[hybrid DFT (HSE06)] Ba1 Cl4 Cs2 (I4/mmm): volume = 45.0 Å³ per atom
[hybrid DFT (HSE06)] delafossite AgAlO2 (R-3m): volume = 11.0 Å³ per atom [experiment: AgAlO2 (P63/mmc): volume = 11.09 Å³/atom (diffraction)]
[PET-MAD-S 1.6 (machine-learned potential)] FrK2F3 (P-3m1), -1.2% uniaxial strain along [0001]: volume = 22.4 Å³ per atom
[DFT (PBEsol)] Pt4 Ti3 (I4/mmm): volume = 15.6 Å³ per atom